- Ni3LiO4 [Cmmm]: r2SCAN+U cell volume per atom 8.8 Å3/atom
- Sb2PoSe2 [R-3m]: rev-vdW-DF2 cell volume per atom 29.6 Å3/atom
- Bi2CsClF6 [Cmcm]: r2SCAN+rVV10 cell volume per atom 18.2 Å3/atom
- beta-tin Ge [I41/amd]: r2SCAN cell volume per atom 18.7 Å3/atom; vs expt.: Ge (Fd-3m): volume 22.64 Å³/atom (298 K, diffraction)